Simulation summary

In experiments on undoped Sb2S3 (orthorhombic, Pnma), the band gap is 1.7 eV (300 K). According to HSE06+D3(BJ), Se substituting for S (3-fold site) in stibnite Sb2S3 (Pnma) (1 in 24) has a theoretical widest gap near the Fermi level of 1.797 eV and a theoretical gap between filled and empty levels of 1.797 eV.
According to M05-2X, a neutral Al vacancy (next to 4 P) in Al5NP4 (I-4) (30-atom cell) has a theoretical widest gap near the Fermi level of 3.046 eV, a theoretical gap between filled and empty levels of 3.046 eV, a net spin moment of the cell of 3 μB and a largest spin moment on one atom of 0.324 μB.
At the HSE06 level, a substitutional Co impurity at the B site in magnesium boron nitride (P4/mmm) (1/8 substitution) (remark: doubtful: a hybrid seldom loses a moment, so this one has probably kept a false state from its start) shows a theoretical widest gap near the Fermi level of 1.989 eV, a theoretical gap between filled and empty levels of 0.000 eV, a net spin moment of the cell of 0.000 μB and a largest spin moment on one atom of 1.803 μB.
At the M08-SO level, a neutral Te vacancy (site 3 of 4) in Pb6SSeTe4 (P1) (36-atom cell) shows a theoretical widest gap near the Fermi level of 2.228 eV and a theoretical gap between filled and empty levels of 2.228 eV.
At the PBEsol level, a neutral Mn interstitial in ZnMn3O7 (R-3) (44-atom cell) (remark: not the ground state) shows a theoretical widest gap near the Fermi level of 0.337 eV and a theoretical gap between filled and empty levels of 0.000 eV.
According to HSE06, Cd5B3O9Cl (Cm) has a theoretical widest gap near the Fermi level of 3.476 eV and a theoretical gap between filled and empty levels of 3.476 eV.
According to PBE0, a neutral Se vacancy defect (next to 3 Cu and 1 Mn) in Cu6MnWSe8 (P-4m2) (supercell size: 32 atoms) has a theoretical widest gap near the Fermi level of 0.875 eV, a theoretical gap between filled and empty levels of 0.875 eV, a net spin moment of the cell of 8 μB and a largest spin moment on one atom of 4.348 μB.
Experimentally, undoped CdP2 (P43212) has a band gap of 2.02 eV (single crystal, 293 K). According to r2SCAN+SOC, a substitutional Pb impurity at the P site (site 2 of 2) in orthorhombic cadmium diphosphide (1/16 substitution) has a theoretical widest gap near the Fermi level of 0.724 eV and a theoretical gap between filled and empty levels of 0.000 eV.
According to revPBE0, a substitutional Co impurity at the Cu site in Cu2ZnGeTe4 (I-42m) (1/8 substitution) (remark: doubtful: the moment doesn't fit the electron count, so bands are partly filled on this k-mesh) has a theoretical widest gap near the Fermi level of 0.372 eV, a theoretical gap between filled and empty levels of 0.000 eV, a net spin moment of the cell of 2.75 μB and a largest spin moment on one atom of 2.509 μB.
According to HSE06, Na2CdSnBr6 (R3) has a theoretical widest gap near the Fermi level of 2.991 eV and a theoretical gap between filled and empty levels of 2.991 eV.
When undoped Si3N4 (γ, spinel, Fd-3m) is measured, the band gap is 5.05 eV. At the r2SCAN level, Sb substituting for Si (4-fold site) in γ-Si3N4 (Fd-3m) (16.7% Sb) shows a theoretical widest gap near the Fermi level of 2.534 eV and a theoretical gap between filled and empty levels of 0.000 eV.
Experiment gives BaTiO3 (P4mm) a band gap of 3.2 eV (undoped). At the r2SCAN+D3(BJ)-ATM level, a substitutional Na impurity at the Ba site (site 2 of 2) in barium titanate (C222_1) (1/6 substitution) shows a theoretical widest gap near the Fermi level of 1.516 eV and a theoretical gap between filled and empty levels of 0.579 eV.
At the HSE06 level, a neutral As antisite on the In site (site 1 of 4) in In2Al2AsSb3 (Cm) (supercell size: 48 atoms) shows a theoretical widest gap near the Fermi level of 0.255 eV and a theoretical gap between filled and empty levels of 0.255 eV.
According to HSE06, a substitutional Nb impurity at the Hf site in a sheet of HfTiS4 (1/6 substitution) has a theoretical widest gap near the Fermi level of 0.940 eV and a theoretical gap between filled and empty levels of 0.000 eV.
According to HSE06, a neutral Te vacancy defect (next to 4 Hg) in CdHg3Te4 (P-4m2) (supercell size: 32 atoms) has a theoretical widest gap near the Fermi level of 0.932 eV and a theoretical gap between filled and empty levels of 0.932 eV.
At the HSE06 level, Hg substituting for In in Sc2InGaN4 (R3m) (1 in 4) shows a theoretical widest gap near the Fermi level of 1.364 eV, a theoretical gap between filled and empty levels of 0.000 eV, a net spin moment of the cell of 1 μB and a largest spin moment on one atom of 0.157 μB.
In the lab, Al0.5In0.5N (alloy, wurtzite, P63mc) shows an optical gap of 2.56 eV (film, sputtered on sapphire, degenerate n-type 10^20-10^21 cm-3, Burstein-Moss shifted). At the HSE12 level, a neutral In vacancy defect (site 2 of 3) in InAlN2 (Cm) (supercell size: 32 atoms) shows a theoretical widest gap near the Fermi level of 1.595 eV, a theoretical gap between filled and empty levels of 1.595 eV, a net spin moment of the cell of 3 μB and a largest spin moment on one atom of 0.580 μB.
According to PBEsol, Ti3Si5C8 (Cm) has a theoretical widest gap near the Fermi level of 1.124 eV and a theoretical gap between filled and empty levels of 1.124 eV.
According to r2SCAN, GeSi4O10 (Cm) has a theoretical widest gap near the Fermi level of 5.959 eV and a theoretical gap between filled and empty levels of 5.959 eV.
According to HSE06, As substituting for Nb in InNbO4 (P2/c) (1 in 4) has a theoretical widest gap near the Fermi level of 4.499 eV and a theoretical gap between filled and empty levels of 4.499 eV.
In experiments on Y2S3 (monoclinic, P21/m), the band gap is 2.58 eV. According to HSE06, yttrium sulfide (Pnma) has a theoretical widest gap near the Fermi level of 1.428 eV and a theoretical gap between filled and empty levels of 1.428 eV.
Experimentally, KBiS2 (R-3m) has an optical gap of 1.55 eV (at room temperature, by diffuse reflectance, on a powder). At the TASK level, potassium bismuth sulfide (P-3m1) shows a theoretical widest gap near the Fermi level of 2.281 eV and a theoretical gap between filled and empty levels of 2.281 eV.
At the r2SCAN level, a neutral Ag vacancy defect in AgBGeO4 (I-4) (supercell size: 28 atoms) shows a theoretical widest gap near the Fermi level of 2.863 eV and a theoretical gap between filled and empty levels of 0.000 eV.
According to rev-vdW-DF2, CdHgTe2 (P3121) has a theoretical widest gap near the Fermi level of 0.898 eV and a theoretical gap between filled and empty levels of 0.898 eV.
At the r2SCAN level, K3YCl6 (R-3) shows a theoretical widest gap near the Fermi level of 5.994 eV and a theoretical gap between filled and empty levels of 5.994 eV.
According to r2SCAN+rVV10, a neutral Cl vacancy defect in In4ClI3 (Cmmm) (supercell size: 32 atoms) (remark: doubtful: the cell's symmetry or starting geometry may have kept it from a lower structure) has a theoretical widest gap near the Fermi level of 0.953 eV and a theoretical gap between filled and empty levels of 0.000 eV.
At the HSE06+D3(BJ) level, a substitutional Ge impurity at the Bi site (site 3 of 4) in ScBi4SbTe9 (Cm) (1/12 substitution) shows a theoretical widest gap near the Fermi level of 0.929 eV and a theoretical gap between filled and empty levels of 0.000 eV.
According to PBEsol, a neutral O vacancy defect (4-fold site) in BaMnS2O8 (R-3) (supercell size: 36 atoms) has a theoretical widest gap near the Fermi level of 2.435 eV and a theoretical gap between filled and empty levels of 2.435 eV.
At the optB86b-vdW level, Sc2InN3 (Pmmm) shows a theoretical widest gap near the Fermi level of 0.727 eV and a theoretical gap between filled and empty levels of 0.727 eV.
Experiment gives undoped CuAlSnSe4 (tetragonal) a band gap of 1.9 eV. According to HSE06, neutral interstitial Cu in CuAlSnSe4 (Imma) (supercell size: 28 atoms) has a theoretical widest gap near the Fermi level of 0.311 eV and a theoretical gap between filled and empty levels of 0.000 eV.
At the HSE06 level, YTiSi2O7 (C2) (remark: doubtful) shows a theoretical widest gap near the Fermi level of 3.270 eV.
According to GAM, a substitutional Mn impurity at the Cd site in cadmium cyanamide (R-3m) (1/13 substitution) has a theoretical widest gap near the Fermi level of 2.208 eV and a theoretical gap between filled and empty levels of 2.208 eV.